Computed values

| Compound | Symmetry | Functional | Atomic volume [A^3/atom] | observed |
|---|---|---|---|---|
| EuIn2As2 | P63/mmc | r2SCANh | 27.8 | volume = 27.42 Å³/atom (90 K, diffraction) |
| inverse spinel magnesium indium sulfide | #74 | r2SCAN, at 300 K with vibrations | 22.5 | MgIn2S4 (Fd-3m): volume = 21.80 Å³/atom (diffraction) |
| greenockite (cadmium(II) sulfide) | - | BLYP | 27.5 | volume = 25.12 Å³/atom (diffraction) |
| chalcopyrite copper indium telluride | - | vdW-DF2 | 34.5 | volume = 29.33 Å³/atom (diffraction) |
| defect chalcopyrite HgGa2Se4 | I-4 | PBE+D3 | 25.5 | - |
| BaSi2O5 | Pnma | r2SCAN+D3 | 14.9 | volume = 15.05 Å³/atom (diffraction) |
| chromium tetraphosphide | #15 | LDA | 14.2 | - |
| calciotantite (CaTa$_4$O$_{11}$) | - | r2SCAN0 | 12.7 | volume = 12.81 Å³/atom (diffraction) |